Simulation summary

NbAs (I41md), +3.6% uniaxial strain along [001] | B3LYP | computed bandgap energy 0.00 eV; vs experiment: unstrained NbAs (I41md): band gap 0 eV (metallic, no gap)
rhombohedral Al2PAs (R3m), uniaxial [1-100] strain of -0.5% | GW (G0W0@PBE) | computed minimum vertical band gap 2.944 eV